Calculated properties

At the rSCAN level, MoCuAl2 in P4/mmm (+1.2% biaxial strain in the (100) plane) shows a volume per atom of 14.0 Å3/atom.

According to r2SCAN+D3(BJ), SPF3 in Pnma has a volume per atom of 18.1 Å3/atom.

Experimentally, BF2 (P21/c) has a volume of 14.07 Å³/atom (diffraction). At the r2SCAN+rVV10 level, BF2 in P21/c (remark: doubtful: two programs disagree under rev-vdW-DF2) shows a volume per atom of 12.0 Å3/atom.

At the MACE-MPA-0 (machine-learned potential) level, monoclinic Sr2GeO2S2 in C2/m, #12 shows a volume per atom of 18.7 Å3/atom.